Computed values

Experiment gives unstrained Ba2ScTaO6 (Fm-3m) a band gap of 4.66 eV (powder, diffuse reflectance). r2SCAN predicts that the barium scandium tantalum oxide Ba2ScTaO6 in P4/mmm (-0.5% uniaxial strain parallel to [001]) has a computed lowest direct bandgap of 1.598 eV. HSE06 gives the barium strontium antimonide Ba2SrSb2 in P-3m1 a computed lowest direct bandgap of 1.097 eV and a harmonic average of the effective mass of holes over crystal directions of 0.306 m0. PBEsol+D3(BJ) gives C34H16 in P2_1/c (ε_biax = -2.25% in the (001) plane) a computed lowest direct bandgap of 1.524 eV. HSE06 predicts that the lithium molybdenum telluride Li2MoTe4 in I-42m (at p = 1 GPa) has a computed lowest direct bandgap of 1.067 eV. HSE06@PBE predicts that Sr3CaSe4 in Pm-3m has a computed lowest direct bandgap of 3.092 eV. DD-r²SCANH predicts that Ge2H6O2S in Cmcm has a computed lowest direct bandgap of 6.017 eV. HSE06 predicts that Ga6NP5 in P3m1 (+1% biaxial (0001) strain at constant perpendicular cell length) has a computed lowest direct bandgap of 0.416 eV. M06-2X predicts that the lanthanum tantalum sulfide La3TaS7 in Cmcm (ε_biax = +2% in the (001) plane) has a computed lowest direct bandgap of 4.424 eV. PBEsol predicts that ZrMgAg2SeS3 in Pm has a computed lowest direct bandgap of 0.973 eV. HSE06 gives rhombohedral germanium monotelluride (+3% shear deformation between [1-100] and [11-20]) a computed lowest direct bandgap of 1.005 eV, an E_strain of 2.995 meV per atom and a shear stress of 1.159 GPa. HSE06 gives β-germanium(IV) nitride (ε_biax = +3% in the (11-20) plane) a computed lowest direct bandgap of 3.432 eV, a harmonic average of the effective mass of holes over crystal directions of 1.403 m0, an E_strain of 24.42 meV per atom and a ⟨σ_∥⟩ (tension positive) of 10.46 GPa. HSEsol predicts that AlIn4P4Sb in Imm2 (at p = 4 GPa) has a computed lowest direct bandgap of 1.197 eV and a median optical excitation energy of 4.758 eV. r2SCAN gives Al3In4As4Sb3 in R3m (lattice fixed to that of In4Al3P4Sb3) a computed lowest direct bandgap of 0.151 eV. r²SCAN0 predicts that the francium hafnium hydride Fr2HfH6 in P-3m1 has a computed lowest direct bandgap of 4.360 eV. HSE06 gives the cesium silver gold selenide CsAgAu2Se2 in C2/m (ε_biax = +1.6% in the (001) plane) a computed lowest direct bandgap of 2.996 eV, a harmonic average of the effective mass of holes over crystal directions of 0.573 m0, an E_strain of 0.909 meV per atom and a ⟨σ_∥⟩ (tension positive) of 0.210 GPa. HSE06 gives the Cs-Na-Li-Bi compound CsNa4LiBi2 in P3m1 (remark: doubtful: the gap is so narrow that the bands may be crossed or inverted) a computed lowest direct bandgap of 0.128 eV. PBEsol gives Ge3PO4F3 in P1 a computed lowest direct bandgap of 4.427 eV. PBEsol predicts that the magnesium tungsten nitride Mg3WN4 in C2/m (+1% biaxial (001) strain at constant perpendicular cell length) has a computed lowest direct bandgap of 2.514 eV. HSE06+D3 gives Zr3HfS3Se5 in Cm (+3% shear deformation between [010] and [100]) a computed lowest direct bandgap of 1.211 eV, an E_strain of 0.638 meV per atom and a shear stress of 0.234 GPa. HSE06 gives lithium hydroselenide in Cc a computed lowest direct bandgap of 3.822 eV and a median optical excitation energy of 8.014 eV. HSE06 gives the lutetium scandium aluminum oxide Lu2ScAlO6 in C2/m (-1.5% uniaxial strain parallel to [010]) a computed lowest direct bandgap of 5.519 eV and a harmonic average of the effective mass of holes over crystal directions of 1.117 m0. r²SCAN+D3(BJ) gives silver(I) cyanide in R3m a computed lowest direct bandgap of 3.616 eV. EV93 predicts that TiHf4S5Se5 in P3m1 (remark: doubtful: the gap is so narrow that the bands may be crossed or inverted) has a computed lowest direct bandgap of 0.113 eV. OFR2 predicts that CdLi2SiS2Se2 in Fmm2 has a computed lowest direct bandgap of 2.331 eV. Experimentally, BaSrTi2O6 (alloy, Pm-3m) has a smallest direct gap of 3.96 eV (film, optical transmittance). WC gives BST 50/50 in P4/mmm (ε_biax = +1.6% in the (001) plane) a computed lowest direct bandgap of 1.981 eV. Measurements on La2O3 (C-form, Ia-3) find an optical gap of 5.6 eV (film, onset of strong absorption, UV absorption edge). r2SCAN predicts that hexagonal lanthanum(III) oxide in P-3m1 (+5.4% shear deformation between [11-20] and [1-100]) has a computed lowest direct bandgap of 4.364 eV. r²SCANh+SOC gives lead disulfide in P2_1/c a computed lowest direct bandgap of 1.630 eV. optB88-vdW gives the nickel palladium tin sulfide NiPdSn2S6 in Cm a computed lowest direct bandgap of 0.893 eV. When Bi2Te3 (R-3m) is measured, the smallest direct gap is 0.18 eV and the hole mass is 0.21 m_e (300 K). HSE12 gives bismuth(III) telluride in C2 a computed lowest direct bandgap of 0.969 eV and a harmonic average of the effective mass of holes over crystal directions of 0.387 m0. HSE06+D3 gives C6H4ClNO2 in P-1 (at p = 1.5 GPa) a computed lowest direct bandgap of 4.522 eV. vdW-DF-cx predicts that the potassium thallium iodide KTlI2 in R-3m (at p = 4 GPa) has a computed lowest direct bandgap of 3.111 eV. r2SCAN gives RbYIn2I6 in R3 a computed lowest direct bandgap of 2.759 eV.